Formula & Space group & System & Method & Remark & Average volume per atom [Å³/atom] & measured \\
\hline
Mo$_{2}$NbTa & #12 & - & GGA-PBEsol & - & 16 & - \\
Al$_{3}$As$_{5}$In$_{2}$ & #5 & (001) in-plane biaxial strain of +2% & SevenNet-l3i5+D3(BJ) (machine-learned potential) & - & 26 & - \\
In2O & Pn-3m & - & CHGNet 0.3.0 (machine-learned potential) & - & 23 & - \\
Ni & Fm-3m & - & MACE-MPA-0 (machine-learned potential) & - & 11 & volume = 10.94 Å³/atom (293 K, diffraction) \\
Ge$_{2}$Si & #44 & - & r²SCAN & - & 22 & - \\
Bi$_{2}$O$_{6}$PbRu & #25 & pressure: 12 GPa & GGA-PBEsol & - & 14 & - \\
Nb$_{4}$NiP & #124 & - & GGA-PBE & - & 16 & - \\
Li3AgB4C4 & P2/m & - & PET-MAD-S 1.6 (machine-learned potential) & - & 8 & - \\
MnCoNi & I4mm & - & SevenNet-l3i5 (machine-learned potential) & not the ground state & 11 & - \\
PtF2 & P42/mnm & - & r²SCAN & - & 14 & - \\
AlC$_{2}$Nb & #174 & - & r²SCAN & - & 12 & - \\
orthorhombic barium metatitanate & - & - & rigid-ion Morse (force field) & doubtful & 13 & volume = 12.87 Å³/atom (diffraction) \\
NiAuSn8 & C222 & -1% biaxial strain in the (001) plane & r²SCAN & - & 24 & - \\
HfLi$_{8}$O$_{6}$ & #148 & (0001) in-plane biaxial strain of +1.6% & MACE-MPA-0 (machine-learned potential) & - & 9 & - \\
Mg$_{3}$O$_{5}$Zn$_{2}$ & #166 & - & SevenNet-l3i5+D3(BJ) (machine-learned potential) & - & 10 & - \\
Ge$_{7}$Sn & #156 & - & GGA-PBEsol & - & 24 & - \\